According to PBE, TiAl2BaO6 [R32] has a minimum optical phonon frequency ω_min at the Γ point (imaginary modes negative) of -312.3 cm^-1.
According to PET-OMat-S (machine-learned potential), Ba2SnTiO6 [Amm2] (+3% uniaxial strain along [010]) has an E(ε) − E(0) of 6.989 meV per atom and a uniaxial normal stress (compression negative) of 5.100 GPa.
According to PET-OMAD-S (machine-learned potential), Zr3Hf4N7 [R-3m] has a G_VRH of 146.1 GPa, a VRH-averaged elastic modulus E of 368.0 GPa, a C11 of 436.7 GPa, a C12 of 140.2 GPa, a C13 of 188.2 GPa and a C33 of 384.0 GPa.
According to PBEsol, alpha-quartz SiO2 [P3_121] has a cell volume per atom of 12.9 Å³ per atom. Measurements on it find a volume of 12.58 Å³/atom (diffraction).